Na3Ca2BiO6 (Fddd): calculated and measured properties

Volume: calculated: r²SCAN 13.34 Å³/atom; HSE 13.44 Å³/atom; GGA-PBEsol 13.37 Å³/atom; r2SCAN+rVV10 13.17 Å³/atom; MACE-MPA-0 (machine-learned potential) 13.95 Å³/atom | measured: 13.41 Å³/atom (294 K, diffraction)